{"formula": "orthorhombic V2O5", "sg": "Pmmn, #59", "case": "at 0.5 GPa", "xc": "PBE+D3(BJ)", "remark": "without LO-TO splitting", "maximum zone-center phonon frequency (no LO-TO splitting) [cm⁻¹]": 1031, "measured": "V2O5 (Pmmn) at ambient pressure: highest zone-centre phonon 992 cm⁻¹ (Raman spectroscopy)"}
{"formula": "rhombohedral SiGe", "sg": "R-3m, #166", "xc": "DFT (LDA)", "V/N [Å3/atom]": 17.0}